Calculated properties

Si2GeSn in P-4m2, -2% uniaxial strain along [001] by HSE06@PBE → calculated lowest direct band-gap energy E_dir 0.670 eV
KNa4AuSb2 in R-3m by HSE03 → calculated lowest direct band-gap energy E_dir 1.336 eV
GeBi3SbSe7 in P3m1 by HSEsol (remark: doubtful: the step to a band edge, which was taken from another method's bands, may not hold here) → calculated lowest direct band-gap energy E_dir 0.432 eV
Sc2YAl3O9 in Cmmm, at 2 GPa by LDA → calculated lowest direct band-gap energy E_dir 1.961 eV
BaCu2S2 in I4/mmm, +2% uniaxial strain along [100], other dimensions held by PBEsol → calculated lowest direct band-gap energy E_dir 0.391 eV; vs measured: unstrained BaCu2S2 (α, Pnma): band gap = 2.3 eV
cubic barium zirconium oxide, +1% biaxial strain in the (110) plane by PBE0 → calculated lowest direct band-gap energy E_dir 5.561 eV; vs measured: unstrained BaZrO3 (cubic perovskite, Pm-3m): smallest direct gap = 5.3 eV (Γ-Γ)
Cd10SSe9 in Cm, +1.5% shear strain between [010] and [100] by optB88-vdW → calculated lowest direct band-gap energy E_dir 0.520 eV
vacancy-ordered double perovskite cesium hexachloroplatinate(IV) in Fm-3m, +1% uniaxial strain along [111] by HSE06@PBE → calculated lowest direct band-gap energy E_dir 3.419 eV; vs measured: unstrained Cs2PtCl6 (Fm-3m): optical gap = 2.16 eV (powder)
ScTaO4 in C2/m by PBE → calculated lowest direct band-gap energy E_dir 4.151 eV
TaNbO5 in Pm by HSE06 → calculated lowest direct band-gap energy E_dir 3.592 eV
Na3V6N11 in P4bm, at 4 GPa by HSE06 → calculated lowest direct band-gap energy E_dir 2.095 eV
Zn2As3I in C2/c by LDA → calculated lowest direct band-gap energy E_dir 1.062 eV
In2GaAl3N6 in P31m by HSE06@PBE → calculated lowest direct band-gap energy E_dir 2.535 eV
yttrium monoaluminate (YAlO3) in R-3c by PBEsol → calculated lowest direct band-gap energy E_dir 5.037 eV
SrAl2ZrO6 in Imm2, at 6 GPa by PBE0@PBE → calculated lowest direct band-gap energy E_dir 6.184 eV
zirconium(IV) iodide (ZrI4) in P-43m, +2% biaxial strain in the (001) plane by PBE0@PBE → calculated lowest direct band-gap energy E_dir 4.661 eV
tin(IV) oxide (SnO2) in I4/mmm by HSE06@PBE → calculated lowest direct band-gap energy E_dir 3.607 eV; vs measured: SnO2 (P42/mnm): band gap = 3.6 eV (300 K, optical)
Cs2Ba2Cl3Br3 in Pmm2 by HSE06@PBE → calculated lowest direct band-gap energy E_dir 5.323 eV
Li2BeSiO4 in Pc, +2.25% uniaxial strain along [010], other dimensions held by HSE06@PBE → calculated lowest direct band-gap energy E_dir 8.015 eV
In2Ga2SSe3, freestanding sheet, +2.4% biaxial strain in its plane by HSE06@PBE → calculated lowest direct band-gap energy E_dir 1.994 eV
InAl3NAs3 in Cm, +3% biaxial strain in the (001) plane by PBEsol → calculated lowest direct band-gap energy E_dir 0.543 eV
SnGeO2 in Cm by HSEsol → calculated lowest direct band-gap energy E_dir 2.961 eV
PbSi2C3 in Imm2 by PBE0@PBE → calculated lowest direct band-gap energy E_dir 2.182 eV
In2Al3BN6 in Cm by PBE → calculated lowest direct band-gap energy E_dir 1.619 eV
WMo3Se3S3Te2 in Pm by HSE06@PBE → calculated lowest direct band-gap energy E_dir 1.331 eV
BeZnO2 in P3m1, -0.5% uniaxial strain along [1-100] by LDA → calculated lowest direct band-gap energy E_dir 2.102 eV
Tl2ClI in R-3m, on the lattice of K2ClI by LDA → calculated lowest direct band-gap energy E_dir 1.536 eV
K3NbO8 in I-42m, +2% biaxial strain in the (110) plane by r²SCAN+rVV10 → calculated lowest direct band-gap energy E_dir 3.401 eV
TiGeO4 in Cmmm, +1% biaxial strain in the (010) plane by r2SCAN → calculated lowest direct band-gap energy E_dir 1.665 eV
Cd4HgS5 in Imm2 by HSE06+D3(BJ) → calculated lowest direct band-gap energy E_dir 1.757 eV
ZrSiC2 in P6_3mc by HSE06@PBE → calculated lowest direct band-gap energy E_dir 1.649 eV
TiO2 in P42/nmc, at 4 GPa by LDA → calculated lowest direct band-gap energy E_dir 2.427 eV; vs measured: TiO2 (anatase, I41/amd) at ambient pressure: smallest direct gap = 3.5 eV